DFT results

[SevenNet-l3i5 (machine-learned potential)] AlGa2InO6 [R3]: shear modulus (Hill average) = 81.28 GPa, Young's modulus (Hill average) = 213.0 GPa, elastic constant C11 = 332.6 GPa, elastic constant C12 = 153.7 GPa, elastic constant C13 = 107.3 GPa, elastic constant C33 = 294.1 GPa
[MACE-MPA-0 (machine-learned potential)] NiPtGeSi [Pmc2_1]: shear modulus (Hill average) = 59.54 GPa, Young's modulus (Hill average) = 157.0 GPa
[PET-OMat-S+D3(BJ) (machine-learned potential)] BiSb3Se2Te4 [R3m]: shear modulus (Hill average) = 17.54 GPa, Young's modulus (Hill average) = 45.06 GPa, elastic constant C11 = 65.88 GPa, elastic constant C12 = 22.03 GPa, elastic constant C13 = 25.13 GPa, elastic constant C33 = 43.02 GPa
[EAM (force field)] PtAu3Ag [P1]: shear modulus (Hill average) = 31.34 GPa, Young's modulus (Hill average) = 88.02 GPa, highest zone-centre vibration of the computed cell = 173.6 cm⁻¹, energy of mixing from Au4Ag and Pt4Ag in the C2/m structure = 117.4 meV/atom
[PET-MAD-S 1.6 (machine-learned potential)] MoW2Nb2 [C2/m]: shear modulus (Hill average) = 77.38 GPa, Young's modulus (Hill average) = 202.0 GPa
[MACE-MPA-0 (machine-learned potential)] Na4ZrSnSe6 [P1]: shear modulus (Hill average) = 13.21 GPa, Young's modulus (Hill average) = 32.78 GPa, highest zone-centre vibration of the computed cell = 221.9 cm⁻¹, Poisson's ratio (Hill average) = 0.241, longitudinal speed of sound in a polycrystal = 3.071 km/s, transverse speed of sound in a polycrystal = 1.794 km/s
[PET-OMAD-S (machine-learned potential)] ordered CuSe0.5S1.5 [Pm]: shear modulus (Hill average) = 28.00 GPa, Young's modulus (Hill average) = 75.88 GPa, highest zone-centre vibration of the computed cell = 487.9 cm⁻¹, energy of mixing from CuS2 and CuSe2 in the Pnnm structure = 14.38 meV/atom
[PET-OMAD-S (machine-learned potential)] Zn2MgS2Se [P3m1]: shear modulus (Hill average) = 25.16 GPa, Young's modulus (Hill average) = 66.65 GPa, elastic constant C11 = 103.3 GPa, elastic constant C12 = 44.41 GPa, elastic constant C13 = 38.95 GPa, elastic constant C33 = 118.9 GPa
[PET-OMAD-S (machine-learned potential)] AlNbHfC [P-3m1]: shear modulus (Hill average) = 95.36 GPa, Young's modulus (Hill average) = 233.9 GPa, elastic constant C11 = 258.6 GPa, elastic constant C12 = 75.65 GPa, elastic constant C13 = 90.57 GPa, elastic constant C33 = 251.8 GPa
[PBEsol] AlGaIn2Sb3As [Pmm2] (remark: doubtful): shear modulus (Hill average) = 24.81 GPa, Young's modulus (Hill average) = 63.82 GPa, Poisson's ratio (Hill average) = 0.286, Vickers hardness (empirical estimate) = 3.747 GPa, longitudinal speed of sound in a polycrystal = 3.959 km/s, transverse speed of sound in a polycrystal = 2.168 km/s
[SevenNet-l3i5 (machine-learned potential)] Ba3MgZn2B3O9F3 [R3]: shear modulus (Hill average) = 29.50 GPa, Young's modulus (Hill average) = 78.58 GPa, highest zone-centre vibration of the computed cell = 1254 cm⁻¹, energy of mixing from BaZnBO3F and BaMgBO3F in the P-6 structure = -1.549 meV/atom, Poisson's ratio (Hill average) = 0.332, longitudinal speed of sound in a polycrystal = 5.123 km/s
[r2SCAN] rock-salt YSb [Fm-3m]: shear modulus (Hill average) = 40.48 GPa, Young's modulus (Hill average) = 100.2 GPa, elastic constant C11 = 152.3 GPa, elastic constant C12 = 19.55 GPa, elastic constant C44 = 28.73 GPa, Poisson's ratio (Hill average) = 0.238
[MACE-MPA-0 (machine-learned potential)] ScLuGeSiO7 [P1]: shear modulus (Hill average) = 59.65 GPa, Young's modulus (Hill average) = 157.4 GPa, highest zone-centre vibration of the computed cell = 980.0 cm⁻¹, energy of mixing from Sc2GeSiO7 and Lu2GeSiO7 in the Cm structure = -0.874 meV/atom, Poisson's ratio (Hill average) = 0.320, longitudinal speed of sound in a polycrystal = 6.624 km/s
[GFN1-xTB (tight binding)] ordered Si0.375Ge0.625 [P-43m]: shear modulus (Hill average) = 37.32 GPa, Young's modulus (Hill average) = 95.84 GPa, energy of mixing from Si and Ge in the Fd-3m structure = -46.22 meV/atom, Poisson's ratio (Hill average) = 0.284, Vickers hardness (empirical estimate) = 5.636 GPa, longitudinal speed of sound in a polycrystal = 5.585 km/s
[MACE-MPA-0 (machine-learned potential)] In2Cu3Ag3 [Pmm2] (remark: doubtful: it relaxed to a cell whose proportions differ from the given one's by over 8%): shear modulus (Hill average) = 13.47 GPa, Young's modulus (Hill average) = 37.39 GPa, Poisson's ratio (Hill average) = 0.388
[MACE-MPA-0 (machine-learned potential)] ordered PbSe0.25S0.75 [Pm-3m]: shear modulus (Hill average) = 23.85 GPa, Young's modulus (Hill average) = 61.40 GPa, energy of mixing from PbS and PbSe in the Fm-3m structure = 6.198 meV/atom, Poisson's ratio (Hill average) = 0.287, longitudinal speed of sound in a polycrystal = 3.281 km/s, transverse speed of sound in a polycrystal = 1.792 km/s
[PET-OMAD-S (machine-learned potential)] TiZr2HfSi4 [Pm]: shear modulus (Hill average) = 91.30 GPa, Young's modulus (Hill average) = 225.3 GPa, Poisson's ratio (Hill average) = 0.234
[r²SCAN+D3(BJ)] GaAlLa2O6 [C2/m]: shear modulus (Hill average) = 60.08 GPa, Young's modulus (Hill average) = 163.7 GPa, highest zone-centre vibration of the computed cell = 757.1 cm⁻¹, energy of mixing from LaGaO3 and LaAlO3 in the Imma structure = 3.722 meV/atom, Poisson's ratio (Hill average) = 0.362, longitudinal speed of sound in a polycrystal = 6.328 km/s
[r2SCAN] cubic BTO [Pm-3m]: shear modulus (Hill average) = 118.9 GPa, Young's modulus (Hill average) = 292.6 GPa, Poisson's ratio (Hill average) = 0.230, longitudinal speed of sound in a polycrystal = 7.472 km/s, transverse speed of sound in a polycrystal = 4.423 km/s, elastic Debye temperature = 624.5 K; vs measured: Young's modulus = 120 GPa (cubic, ceramic, above Tc); BaTiO3 (P4mm): shear modulus = 37 GPa (298 K), Poisson's ratio = 0.31 (ceramic, density 5.5 g/cm3), longitudinal speed of sound = 5.5 km/s, transverse speed of sound = 2.9 km/s
[SevenNet-0 (machine-learned potential)] ScInGa2O6 [Cm]: shear modulus (Hill average) = 53.72 GPa, Young's modulus (Hill average) = 141.9 GPa, highest zone-centre vibration of the computed cell = 678.1 cm⁻¹, energy of mixing from InGaO3 and ScGaO3 in the C2/m structure = 3.432 meV/atom
[PBE] K6Cl5Br [P2/m]: shear modulus (Hill average) = 9.12 GPa, Young's modulus (Hill average) = 23.11 GPa, Poisson's ratio (Hill average) = 0.266, longitudinal speed of sound in a polycrystal = 3.723 km/s, transverse speed of sound in a polycrystal = 2.101 km/s
[PET-OMat-S (machine-learned potential)] Mo3Ge2Si4 [C2/m]: shear modulus (Hill average) = 146.3 GPa, Young's modulus (Hill average) = 346.9 GPa, Poisson's ratio (Hill average) = 0.185, longitudinal speed of sound in a polycrystal = 7.298 km/s, transverse speed of sound in a polycrystal = 4.536 km/s, elastic Debye temperature = 615.5 K
[MACE-MPA-0 (machine-learned potential)] Cd4YSbS2O2 [P4/mmm]: shear modulus (Hill average) = 19.35 GPa, Young's modulus (Hill average) = 52.27 GPa, elastic constant C11 = 93.90 GPa, elastic constant C12 = 44.91 GPa, elastic constant C13 = 31.31 GPa, elastic constant C33 = 123.8 GPa
[PBE] zincblende gallium antimonide [F-43m] (remark: doubtful): shear modulus (Hill average) = 18.74 GPa, Young's modulus (Hill average) = 49.42 GPa, elastic constant C11 = 67.39 GPa, elastic constant C12 = 34.24 GPa, elastic constant C44 = 20.35 GPa, Poisson's ratio (Hill average) = 0.318; vs measured: shear modulus = 34 GPa (polycrystal, 298 K), Young's modulus = 85 GPa (polycrystal, 298 K), C11 = 88.34 GPa (single crystal, 300 K), C12 = 40.3 GPa (at 298 K, from ultrasonic wave velocities), C44 = 43.3 GPa (cubic, 298 K), Poisson's ratio = 0.3 (sphalerite)